According to DFT-LDA, cinnabar mercuric telluride has a bulk modulus of 36 GPa. In experiments on HgTe (F-43m), the bulk modulus is 42.3 GPa. At the GGA-PBEsol level, elemental silver shows a bulk modulus of 119 GPa. When it is measured, the bulk modulus is 100 GPa (fcc). According to PET-MAD-S 1.6+D3(BJ) (machine-learned potential), YSc2GaN4 in R3m has a bulk modulus of 195 GPa. At the PET-OMat-S (machine-learned potential) level, MoFeCuMg in P4mm shows a bulk modulus of 121 GPa. At the GFN1-xTB (tight binding) level, Ga5AlN6 in R3 shows a bulk modulus of 98 GPa. According to GGA-PBE, SrPbCl4 in R-3m has a bulk modulus of 35 GPa. According to SevenNet-l3i5 (machine-learned potential), TaNb3As2P2 in Pmm2 has a bulk modulus of 185 GPa. According to PET-OMat-S (machine-learned potential), MgCu2GeTe4 in I-4 has a bulk modulus of 45 GPa. At the EAM (force field) level, PdFe2 in Immm (remark: doubtful: it relaxed to a cell whose proportions differ from the given one's by over 8%) shows a bulk modulus of 180 GPa. At the SevenNet-0 (machine-learned potential) level, Zn2SnGeO6 in R3 shows a bulk modulus of 146 GPa. According to PET-MAD-S 1.6 (machine-learned potential), In2Al2As3P in Pm has a bulk modulus of 63 GPa. According to PET-OMat-S (machine-learned potential), Ag3Ga5 in Amm2 has a bulk modulus of 56 GPa. At the PET-OMat-S (machine-learned potential) level, fcc cobalt shows a bulk modulus of 169 GPa. In experiments on it, the bulk modulus is 187 GPa (fcc). According to PET-OMat-S (machine-learned potential), AgCuAs2Se2 in Pmn21 has a bulk modulus of 51 GPa. According to MACE-MPA-0 (machine-learned potential), LiAgGa2 in Fm-3m has a bulk modulus of 53 GPa. According to SevenNet-l3i5 (machine-learned potential), Sn5Ge4C in R3m has a bulk modulus of 60 GPa.